DFT results

| Compound | Symmetry | System | Functional | Remark | Result | experiment |
|---|---|---|---|---|---|---|
| cubic Fe5Al3 | #229 | +1% biaxial strain parallel to (001) | DFT-HSE06 | - | DOS within ~0.2 eV of EF 0.232 states/eV per atom; spin polarisation in the vicinity of the Fermi level -0.49 %; maximum spin magnetic moment on a single atom 3.030 μB | - |
| hexagonal La3NiAl3Ge2 | #189 | - | DFT-PBEsol | - | computed bandgap 0.0 eV | - |
| trigonal HfZrSi2C4 | #156 | +3% biaxial strain parallel to (0001) | DFT-HSE06 | - | computed bandgap 1.7 eV | - |
| tetragonal CaIn2Sb | #123 | - | AM05 | - | DOS within ~0.2 eV of EF 0.430 states/eV per atom | - |
| orthorhombic Ga3AlN3P | #46 | - | DFT-r2SCAN | - | total-energy difference E − E(ordered R3m) 19.86 meV atom⁻¹ | - |
| tetragonal Ga2Se2Te | #109 | biaxially strained by +1.5% in the (001) plane, cell otherwise fixed | SOGGA | - | computed bandgap 1.6 eV | - |
| monoclinic Sc6Zn6SnSi2 | #12 | - | DFT-r2SCAN | - | E_f -0.5 eV atom⁻¹ | - |
| TiNb2TaSi4 | Pmm2 | - | DFT-PBEsol | - | volume per atom 15 Å^3/atom | - |
| tetragonal RhNi3Cu4 | #139 | - | DFT-PBEsol | - | net spin moment 0.2 μB per atom | - |
| rhombohedral TiFeO3 | #167 | - | DFT-r2SCAN | not the ground state | computed bandgap 0.0 eV | - |
| monoclinic PbSn4Se5 | #12 | +2.4% biaxial strain parallel to (001) | SevenNet-l3i5 (machine-learned potential) | - | energy difference ΔE with respect to the unstrained lattice 7.587 meV atom⁻¹; mean in-plane normal stress in the tension-positive convention 1.788 GPa | - |
| triclinic C10H14O4Pt | #2 | - | DD-RSH-CAM | - | computed direct band gap 5.663 eV | - |
| gamma''-NbNi3 | I4/mmm | - | PET-MAD-S 1.6 (machine-learned potential) | - | volume per atom 12 Å^3/atom | volume 12.14 Å³/atom (diffraction) |
| joséite-B (Bi4Te2S) | - | - | DFT (LDA) | - | E_f -0.2 eV atom⁻¹ | - |
| Pb2Nd2ZnW2O12 | R-3 | - | MACE-MPA-0+D3(BJ) (machine-learned potential) | - | B0 120 GPa | - |
| orthorhombic CH3SiNO | #62 | +1% biaxial strain parallel to (001) | rVV10 | - | volume per atom 12 Å^3/atom | - |
| MnFe2Pt2Co | P4/mmm | - | PET-OMat-S (machine-learned potential) | - | volume per atom 13 Å^3/atom | - |
| Hf2VS6 | R-3 | +3% biaxial strain in the (0001) plane | r2SCAN+D3(BJ) | - | DOS within ~0.2 eV of EF 0.408 states/eV per atom; spin polarisation in the vicinity of the Fermi level 86.51 %; maximum spin magnetic moment on a single atom 1.282 μB | - |
| Rb2ZnCl2Br2 | I4/mmm | - | DFT-PBEsol | - | E_f -1.6 eV atom⁻¹ | - |
| cubic GeTiO3 | #221 | - | HSEsol | - | computed bandgap 3.1 eV | - |
| monoclinic KrF3 | #14 | - | rSCAN | doubtful | CBM effective mass 3.17 mₑ | - |
| PtCo4Al5 | P4/m | - | PET-OMat-S (machine-learned potential) | - | volume per atom 12 Å^3/atom | - |
| BaAgPO4 | P-42c | - | DFT-HSE06 | - | computed bandgap 4.0 eV | - |
| orthorhombic Y4IrO3 | #65 | - | SevenNet-0 (machine-learned potential) | - | B0 133 GPa | - |